DFT results

B1 magnesium selenide
functional: PBE+SOC
VRH shear modulus G: 41.65 GPa
Hill Young's modulus E_H: 101.8 GPa
elastic stiffness coefficient c11: 115.1 GPa
elastic stiffness coefficient c12: 34.10 GPa
elastic stiffness coefficient c44: 42.45 GPa

BST50 (No. 123), uniaxial ε_[001] = +1%, ε_⊥ = 0
functional: PBE
average nearest-neighbour interatomic distance: 2.154 angstrom
shortest center-to-vertex distance in the Ba coordination polyhedron: 2.820 angstrom
d_max from Ba to its first coordination shell: 2.883 angstrom

Eu3GaO (No. 221), +3% uniaxial strain parallel to [111]
functional: PBE+SOC
total magnetic moment per atom: 4.24 Bohr magnetons per atom

Pb2SnTiO6 (No. 123)
functional: SevenNet-l3i5 (machine-learned potential)
formation energy per atom: -1.82 eV/atom

KNaCr2Se4 (No. 12), AFM, alternating (010) planes
functional: vdW-DF-cx
largest atomic spin magnetic moment: 3.102 Bohr magnetons
energy difference ΔE relative to the ferromagnetically initialised solution: 57.11 meV per Cr atom

BiIr2NbS8 (No. 31), (001) in-plane biaxial strain of -2%
functional: PET-MAD-S 1.6+D3(BJ) (machine-learned potential)
volume per atom: 20.0 A^3/atom

Hf2ZrSSe5 (No. 156), (0001) in-plane biaxial strain of -0.8%
functional: MACE-MPA-0+D3(BJ) (machine-learned potential)
lowest zone-center optical phonon frequency (negative if imaginary): 18.23 1/cm

Na2S (Pnma)
functional: PET-OMAD-S (machine-learned potential)
volume per atom: 21.1 A^3/atom
experiment: Na2S (Fm-3m): volume 23.39 Å³/atom (diffraction)

Ge4Si (No. 74), (010) in-plane biaxial strain of -2%
functional: GFN1-xTB (tight binding)
volume per atom: 23.3 A^3/atom

HfW2S3Se3, nanosheet, biaxial strain ε_∥ = +0.5%
functional: PBEsol
remark: without LO-TO splitting
ω_max(Γ): 403 1/cm

Li2Ga (No. 189)
functional: PET-OMat-S (machine-learned potential)
volume per atom: 16.1 A^3/atom
experiment: Li2Ga (Cmcm): volume 15.83 Å³/atom (diffraction)

LiInO2 (P63/mmc)
functional: r2SCAN
theoretical electronic band gap: 2.40 eV
experiment: LiInO2 (I41/amd): optical gap 4.0 eV (from a Tauc plot, at an unstated temperature, by diffuse reflectance, on a powder)

Ta2Nb3N5 (P-6m2)
functional: r2SCAN
remark: doubtful
electronic DOS in a window of about ±0.2 eV centered on the Fermi energy: 0.052 states/eV per atom

Hg5STe4 (R3m)
functional: SevenNet-l3i5 (machine-learned potential)
K_0: 35 GPa

SnGeBi2Te5 (No. 160), shear strain of +4.5% between the [1-100] and [0001] directions
functional: LDA (VWN)
theoretical direct band gap: 0.372 eV

Ga3AlAsP2Sb (No. 39)
functional: PET-OMat-S (machine-learned potential)
volume per atom: 23.6 A^3/atom

V6AsN2 (P312)
functional: LDA
volumetric mass density: 6.413 g/cm3
average nearest-neighbour interatomic distance: 2.013 angstrom
a-axis lattice constant: 5.219 angstrom
c-axis length: 4.484 angstrom
mean distance d_avg of the 6 nearest atoms from the As site: 2.314 angstrom

BiSbSe2Te (No. 160)
functional: PBE+D3(BJ)
lowest zone-center optical phonon frequency (negative if imaginary): 45.50 1/cm

Li6F5Br (P2/m)
functional: HSE06@PBE
theoretical direct band gap: 4.233 eV

rock salt yttrium mononitride (No. 225)
functional: HSE06
theoretical electronic band gap: 1.13 eV
experiment: band gap 1.5 eV

Al2TaNbO8 (No. 8), (001) in-plane biaxial strain of +0.75%
functional: PBE
remark: doubtful
hole conductivity effective mass (directional harmonic mean): 2.992 m0

niobium disulphide, nanosheet
functional: GFN1-xTB (tight binding)
lowest zone-center optical phonon frequency (negative if imaginary): 188.4 1/cm

Fe6PtNi5 (P4/mmm)
functional: EAM (force field)
elastic stiffness coefficient c44: 100.5 GPa

BeBrF (Ima2)
functional: PBE+D3(BJ)
volume per atom: 21.5 A^3/atom

2H-WS2 (P63/mmc), -2.25% uniaxial strain along [11-20], other dimensions held
functional: r2SCAN+D3(BJ)
lowest zone-center optical phonon frequency (negative if imaginary): 26.69 1/cm

Mg6STe5 (No. 8)
functional: PBE
volume per atom: 32.3 A^3/atom

GaAlP2 (No. 115)
functional: r2SCAN
volume per atom: 20.4 A^3/atom

NbReB (Fmmm)
functional: WC
formation energy per atom: -0.44 eV/atom

AlSb (F-43m), -4.5% biaxial strain in the (001) plane, other dimensions held
functional: LDA
hole conductivity effective mass (directional harmonic mean): 0.203 m0
strain energy E_s: 51.34 meV atom⁻¹
mean in-plane stress σ_∥ (positive = tensile): -6.929 GPa
experiment: unstrained AlSb (F-43m): hole mass 0.4 m_e (mean value)

L12 Ag3Mg (No. 221)
functional: WC
volume per atom: 17.1 A^3/atom
experiment: volume 17.34 Å³/atom (diffraction)

CrAl3O6 (No. 146), pressurized to 3 GPa
functional: PBE
total magnetic moment per atom: 0.30 Bohr magnetons per atom

ZrNi (No. 129), pressurized to 7.5 GPa
functional: PBEsol
electronic DOS in a window of about ±0.2 eV centered on the Fermi energy: 0.950 states/eV per atom